Calculated properties

- SiC (space group Cm): PET-OMat-S (machine-learned potential) cell volume per atom 11 Å³/atom; vs experiment: SiC (R3m): volume 10.35 Å³/atom (diffraction)
- C15 HfCo2 (space group Fd-3m), AFM, alternating (001) planes: PBE cell volume per atom 13 Å³/atom; vs experiment: HfCo2 (Fd-3m): volume 13.68 Å³/atom (diffraction)
- CdZnS2 (space group Cm), +0.5% uniaxial strain along [001]: MACE-MPA-0 (machine-learned potential) cell volume per atom 23 Å³/atom
- Ge4SSe3 (space group Pm), 2 GPa: rev-vdW-DF2 cell volume per atom 22 Å³/atom
- AlBN2 (space group P-4m2), biaxially strained by -2.4% in the (001) plane: r2SCAN cell volume per atom 8 Å³/atom
- GeSiO4 (space group Pmn21), biaxially strained by +0.8% in the (001) plane: PBEsol cell volume per atom 9 Å³/atom
- ErAl2 (space group Fd-3m): PBEsol cell volume per atom 20 Å³/atom
- Au4GaSn (space group R3): PET-OMat-S (machine-learned potential) cell volume per atom 20 Å³/atom
- In2PAs (space group P-4m2), +0.75% strain applied along the [001] axis: LDA cell volume per atom 27 Å³/atom
- InPb (space group Pm-3m): PBE cell volume per atom 30 Å³/atom
- Bi8Te9 (space group R-3m), biaxially strained by +2% in the (0001) plane: GFN1-xTB (tight binding) cell volume per atom 31 Å³/atom; vs experiment: unstrained Bi8Te9 (R-3m): volume 34.02 Å³/atom (diffraction)
- AuCu9Ga2 (space group P3m1): PBE cell volume per atom 13 Å³/atom
- ZrTaHf2N4 (space group R-3m): PBEsol cell volume per atom 11 Å³/atom
- zincblende TaN: r2SCAN cell volume per atom 13 Å³/atom; vs experiment: TaN (P6/mmm): volume 11.31 Å³/atom (diffraction)
- MoSTe (space group R3m), biaxially strained by -3% in the (0001) plane: PET-OMAD-S+D3(BJ) (machine-learned potential) cell volume per atom 18 Å³/atom
- Hf2SnSiO8 (space group I-4m2): SevenNet-l3i5 (machine-learned potential) cell volume per atom 12 Å³/atom